How well do first-principles methods describe SnF4 (I4/mmm)?

Lattice constant a. Calculations give 4.077 Å with DFT-r2SCAN, 4.054 Å with HSEsol, 4.083 Å with OFR2, 4.118 Å with MS2, 4.092 Å with PBE0, 4.145 Å with rVV10, 4.042 Å with DFT (LDA), 4.071 Å with HSE06+D3, 4.092 Å with DFT-HSE06, 4.122 Å with rev-vdW-DF2, 4.161 Å with DFT-PBE, 4.062 Å with r2SCANh, 4.105 Å with DFT-PBEsol and 4.042 Å with r2SCAN0. Experiment gives 4.048 Å (SnF4 type), 4.044 Å (powder, Guinier-de Wolff X-ray diffraction) and 4.05 Å (diffraction).

Formation energy. Calculations give -2.377 eV/atom with DFT-PBEsol, -2.68 eV/atom with r2SCAN0, -2.57 eV/atom with DFT (LDA), -2.3 eV/atom with revPBE+D3, -2.343 eV/atom with PET-OMat (a learned potential that was trained on PBE), at its own relaxed structure and not DFT's, -2.484 eV/atom with PBE0, -2.477 eV/atom with DFT-HSE06, -2.619 eV/atom with PET-MAD (a learned potential that was trained on r2SCAN), at its own relaxed structure and not DFT's, -2.479 eV/atom with BEEF-vdW, with its ensemble's spread, -2.505 eV/atom with HSE06+D3, -2.38 eV/atom with PBE+D3, -2.622 eV/atom with DFT-r2SCAN, -2.488 eV/atom with vdW-DF2 and -2.353 eV/atom with DFT-PBE. Experiment gives -1171 kJ/mol, or -2.428 eV/atom (formation enthalpy) and -1188 kJ/mol, or -2.463 eV/atom (formation enthalpy, 298.15 K).

Cohesive energy. Calculations give 4.08 eV/atom with r2SCAN+rVV10, 3.77 eV/atom with RPA, on the r2SCAN+rVV10 structure, 3.93 eV/atom with AFQMC, on the r2SCAN+rVV10 structure, 4.08 eV/atom with diffusion Monte Carlo, on the r2SCAN+rVV10 structure, 3.98 eV/atom with DFT-r2SCAN, 3.92 eV/atom with DFT-PBE and 3.77 eV/atom with the RPA on formation and cohesion (on r2SCAN's orbitals). Measurements give 3.69 eV per atom (heats of formation).